We ran AM05 on α-GaPO4 and found that its cell volume per atom is 13.5 A^3/atom. Experiment gives it a volume of 12.74 Å³/atom (293 K, diffraction).

We ran DFT-LDA on orthorhombic Mn2ZnO4 (Imma, orthorhombic) (biaxially strained by -1% in the (001) plane) and found that its highest spin magnetic moment among all atomic sites is 4.465 Bohr magnetons.

When YNbSe2Te2 (P-6m2) (at 2 GPa) is calculated with r²SCAN+D3(BJ), the cell length a is 3.855 angstrom, the unit cell dimension c is 12.18 angstrom, the mass per unit volume is 6.303 g cm⁻³, the mean nearest-neighbour (NN) spacing is 2.801 angstrom, the shortest Te–X distance (X in the first shell) is 2.817 angstrom and the maximum first-shell bond length around tellurium is 2.817 angstrom.

When tetragonal PdRuMn6N2 (P4/mmm, tetragonal) (biaxially strained by +1.5% in the (001) plane) is calculated with GGA-PBE (remark: doubtful), the cell volume per atom is 11.9 A^3/atom.

When trigonal ZrSeS (P-3m1, trigonal) is calculated with PBE+D3(BJ), the cell volume per atom is 23.0 A^3/atom.

We ran GFN1-xTB (tight binding) on orthorhombic MoWSe4 (Pmmn, orthorhombic) (uniaxial [010] strain of -0.5%) and found that its cell volume per atom is 19.2 A^3/atom.

When monoclinic Ti2N2O (Cc, monoclinic) (-3.6% biaxial strain parallel to (001), zero out-of-plane strain) is calculated with GGA-PBE, the strain energy is 52.06 meV per atom and the average in-plane stress (tensile positive) is -23.27 GPa.

We ran GGA-PBEsol on SnSiO4 (P2) (-1.5% uniaxial strain along [100]) and found that its maximum first-shell bond length around silicon is 1.651 angstrom and its ⟨ε⊥⟩ is 0.632 %.

When a 2D form of La2O2Bi2Se3S is calculated with HSE (remark: doubtful), the ionization potential (IP) is 5.40 eV.

We ran PBE+D3(BJ) on orthorhombic BiSeI (Pnma, orthorhombic) and found that its cell volume per atom is 32.0 A^3/atom. Experimentally, BiSeI (Pnma) has a volume of 32.34 Å³/atom (293 K, diffraction).

When TaSi3C2Ge2 (P3m1) is calculated with GFN1-xTB (tight binding) (remark: without LO-TO splitting), the highest-frequency Γ mode without LO–TO splitting is 870 1/cm.

We ran PET-OMat-S+D3(BJ) (machine-learned potential) on trigonal Mo4SSe4Te3 (P3m1, trigonal) (biaxially strained by +3% in the (0001) plane) and found that its cell volume per atom is 21.9 A^3/atom.